First-principles data

G0W0 with spin-orbit coupling predicts that YScO3 (Pnma) has a calculated band gap of 7.12 eV. Experimentally, YScO3 (amorphous) has a band gap of 6.0 eV (film).
HSE06 hybrid DFT predicts that SnH6S2Cl6 (P321) has a calculated band gap of 4.21 eV.
DD-r2SCANH with spin-orbit coupling gives MgHfN2 (R-3m) a calculated band gap of 2.39 eV.
HSE06 hybrid DFT gives LiCu5I6 (C2) a calculated band gap of 3.01 eV.
vdW-DF3-opt2 gives Ta2Te (P4/nmm) a calculated band gap of 0.00 eV.
HSE06 hybrid DFT predicts that BaZrTe3 (Pnma) has a calculated band gap of 0.29 eV.
r2SCAN meta-GGA gives Cr4GeSe8 (F-43m) a calculated band gap of 0.00 eV.
HSE06+D3 predicts that ZnCN2 (I-42d) has a calculated band gap of 4.92 eV. As measured, it has a band gap of 4.32 eV (indirect gap).
HSE06 hybrid DFT predicts that CuC2N3 (Cmcm) has a calculated band gap of 3.51 eV.
DD-r2SCANH with spin-orbit coupling gives Al4SnO7 (Pmn21) a calculated band gap of 6.20 eV.
DD-r2SCANH with spin-orbit coupling gives LiInSi2O6 (C2/c) a calculated band gap of 7.74 eV.
HSEsol gives Rb2SnO3 (Cmcm) a calculated band gap of 4.02 eV.
HSE06 hybrid DFT gives MgAgAs-type HfNiSn a calculated band gap of 0.47 eV. In the lab, it shows a band gap of 0.22 eV (half-Heusler, approximate, undoped).
r2SCAN+rVV10 predicts that NiAuSn2 (P-3m1) has a calculated band gap of 0.00 eV.
GW (G₀W₀@r2SCAN) predicts that Ca3Al2Si3O12 garnet (start: r²SCAN) has a calculated band gap of 8.63 eV.
HSE06 hybrid DFT gives Ca3Fe2Re2O12 (P1) a calculated band gap of 0.00 eV.